## Ge2Sc2Te5 (P-3m1, #164)
rVV10 results
density: 5.413 g/cm³
mean distance to the nearest neighbour: 2.957 Å
lattice constant a: 4.235 Å
lattice constant c: 17.25 Å
mean distance from the Sc site to its 6 nearest neighbours: 2.987 Å

## cubic ZrN, [001] axis strained uniaxially by -0.8%
PBE results
density: 7.247 g/cm³
mean distance to the nearest neighbour: 2.279 Å
shortest distance from N to its first shell of neighbours: 2.279 Å
longest distance from N to its first shell of neighbours: 2.300 Å
mean transverse strain: 0.142 %
experiment: unstrained ZrN (B1, Fm-3m): density 7.3 g/cm³ (X-ray)

## MnFePt6 (Fm-3m, #225)
PBEsol results
remark: not the ground state
density: 18.45 g/cm³
mean distance to the nearest neighbour: 2.732 Å
lattice constant a: 7.727 Å
mean distance from the Pt site to its 12 nearest neighbours: 2.732 Å

## Mn3Co3Sn2 (P-4m2)
PBEsol results
density: 9.009 g/cm³
mean distance to the nearest neighbour: 2.634 Å
lattice constant a: 3.725 Å
lattice constant c: 7.692 Å
mean distance from the Sn site to its 12 nearest neighbours: 2.663 Å

## CoVN2Cl2 (P-6m2, #187)
rev-vdW-DF2 results
density: 3.811 g/cm³
mean distance to the nearest neighbour: 2.033 Å
lattice constant a: 3.176 Å
lattice constant c: 10.42 Å
mean distance from the Co site to its 6 nearest neighbours: 2.394 Å

## TaSbO5 (Pm, #6)
LDA results
density: 6.708 g/cm³
lattice constant a: 3.837 Å
β of the conventional cell: 104.6 °

## gamma-AgI, under biaxial strain of +3% in the (001) plane
PBE results
density: 5.300 g/cm³
mean distance to the nearest neighbour: 2.884 Å
shortest distance from I to its first shell of neighbours: 2.884 Å
longest distance from I to its first shell of neighbours: 2.884 Å
strain normal to the (001) plane: -4.752 %
experiment: unstrained AgI (miersite, zincblende, F-43m): density 5.68 g/cm³

## antiperovskite Ti3AlN, under biaxial strain of +0.75% in the (001) plane
PBEsol results
density: 4.452 g/cm³
mean distance to the nearest neighbour: 2.213 Å
shortest distance from N to its first shell of neighbours: 2.026 Å
longest distance from N to its first shell of neighbours: 2.061 Å
strain normal to the (001) plane: -0.976 %

## BaCaW2O8 (I-4, #82)
PBEsol results
density: 6.284 g/cm³
mean distance to the nearest neighbour: 1.929 Å
lattice constant a: 5.462 Å
lattice constant c: 11.92 Å
mean distance from the Ca site to its 8 nearest neighbours: 2.537 Å

## Co2Pd4Ge2Si (Pm)
PBE results
density: 9.258 g/cm³
mean distance to the nearest neighbour: 2.396 Å
lattice constant a: 6.390 Å
lattice constant b: 3.555 Å
lattice constant c: 6.400 Å
β of the conventional cell: 117.8 °

## ZrS2 (Pbcn, #60)
PBEsol results
density: 3.938 g/cm³
mean distance to the nearest neighbour: 2.510 Å
lattice constant a: 5.687 Å
lattice constant b: 7.282 Å
lattice constant c: 18.98 Å
mean distance from the S site to its 3 nearest neighbours: 2.542 Å
experiment: ZrS2 (hexagonal, P-3m1): density 3.82 g/cm³ (298 K)

## GdAlO3 (P3m1, #156)
LDA results
density: 6.611 g/cm³
mean distance to the nearest neighbour: 1.979 Å
lattice constant a: 3.346 Å
lattice constant c: 6.017 Å
mean distance from the Al site to its 4 nearest neighbours: 1.897 Å
experiment: GdAlO3 (perovskite, Pnma): density 7.44 g/cm³ (from unit-cell volume)

## TaMoN2 (Pmm2, #25)
PBE results
density: 11.99 g/cm³
mean distance to the nearest neighbour: 2.203 Å
lattice constant a: 2.872 Å
lattice constant b: 2.913 Å
lattice constant c: 5.045 Å
mean distance from the Mo site to its 6 nearest neighbours: 2.219 Å

## Hf3PtS8 (P2/m, #10)
PBE+D3(BJ) results
density: 6.579 g/cm³
mean distance to the nearest neighbour: 2.485 Å
lattice constant a: 8.141 Å
lattice constant b: 3.587 Å
lattice constant c: 8.539 Å
β of the conventional cell: 92.59 °

## InAlN2 (P3m1, #156)
PBEsol results
density: 5.463 g/cm³
mean distance to the nearest neighbour: 1.953 Å
lattice constant a: 3.307 Å
lattice constant c: 5.449 Å
mean distance from the Al site to its first shell of neighbours: 1.866 Å

## ScV2N2Cl (P-6m2, #187)
PBEsol results
density: 4.875 g/cm³
mean distance to the nearest neighbour: 2.061 Å
lattice constant a: 3.009 Å
lattice constant c: 9.137 Å
mean distance from the Cl site to its 2 nearest neighbours: 2.194 Å

## BaCa3 (Fm-3m, #225)
PBEsol results
density: 2.427 g/cm³
mean distance to the nearest neighbour: 3.854 Å
lattice constant a: 8.900 Å
mean distance from the Ca site to its 8 nearest neighbours: 3.854 Å

## LaYAl2S6 (R32, #155)
PBEsol results
density: 4.044 g/cm³
mean distance to the nearest neighbour: 2.449 Å
lattice constant a: 6.674 Å
lattice constant c: 15.14 Å
mean distance from the S site to its 2 nearest neighbours: 2.382 Å

## CdZnGeO4 (Pmc21)
PBEsol results
density: 6.998 g/cm³
mean distance to the nearest neighbour: 1.981 Å
lattice constant a: 2.966 Å
lattice constant b: 5.259 Å
lattice constant c: 9.567 Å
mean distance from the Ge site to its 6 nearest neighbours: 1.934 Å

## NiGe (Pm-3m)
PBE results
density: 8.290 g/cm³
mean distance to the nearest neighbour: 2.576 Å
lattice constant a: 2.974 Å
mean distance from the Ge site to its 8 nearest neighbours: 2.576 Å

## CeO (R3m)
PBEsol results
remark: not the ground state
density: 6.534 g/cm³
mean distance to the nearest neighbour: 2.325 Å
lattice constant a: 3.828 Å
lattice constant c: 18.76 Å
mean distance from the Ce site to its 4 nearest neighbours: 2.345 Å
experiment: CeO (Fm-3m): density 7.9 g/cm³

## SrO (P63/mmc), started as P63/mmc
LDA results
density: 4.442 g/cm³
mean distance to the nearest neighbour: 2.427 Å
lattice constant a: 4.203 Å
lattice constant c: 5.064 Å
shortest distance from Sr to another atom: 2.427 Å
experiment: SrO (cubic, Fm-3m): density 5.1 g/cm³ (298 K)

## Ag3Zn3Ga2 (Pmm2)
r2SCAN results
density: 8.563 g/cm³
mean distance to the nearest neighbour: 2.728 Å
lattice constant a: 4.835 Å
lattice constant b: 5.575 Å
lattice constant c: 4.742 Å
mean distance from the Ga site to its 12 nearest neighbours: 2.830 Å

## Ag3PS4 (Pmn21, #31)
PBEsol results
density: 4.855 g/cm³
mean distance to the nearest neighbour: 2.221 Å
lattice constant a: 7.554 Å
lattice constant b: 6.763 Å
lattice constant c: 6.466 Å
mean distance from the Ag site to its 4 nearest neighbours: 2.508 Å
experiment: a = 7.647, b = 6.858, c = 6.506 Å (diffraction, on the paper's own axes)